Q: What does r2SCAN give for ScZr4Ge3 in I4/mcm, tetragonal?
A: The volume is 19.6 Å³/atom.

Task: estimate the PBEsol result for ThRu3 in Cmcm, orthorhombic.
Answer: volume 17.4 Å³/atom

Q: What does r2SCAN0 give for tricalcium borate in R-3c, rhombohedral?
A: The volume is 11.4 Å³/atom.
In the lab, it shows a volume of 11.59 Å³/atom (diffraction).

Task: estimate the r2SCAN+rVV10 result for SnGe8As in P-3m1, trigonal.
Answer: volume 23.8 Å³/atom

Task: estimate the r2SCAN+rVV10 result for BiInS3 in Pnma, orthorhombic.
Answer: volume 22.7 Å³/atom

Task: estimate the r2SCAN+D4 result for ordered W6PoSe5.5S5.5 in P31m, trigonal.
Answer: volume 20.3 Å³/atom

Task: estimate the r2SCAN result for CaPuPb6 in Fm-3m, cubic.
Answer: volume 29.2 Å³/atom

Task: estimate the r2SCAN result for Sc2Ta3Hg2C4 in P63/mmc, hexagonal.
Answer: volume 14.1 Å³/atom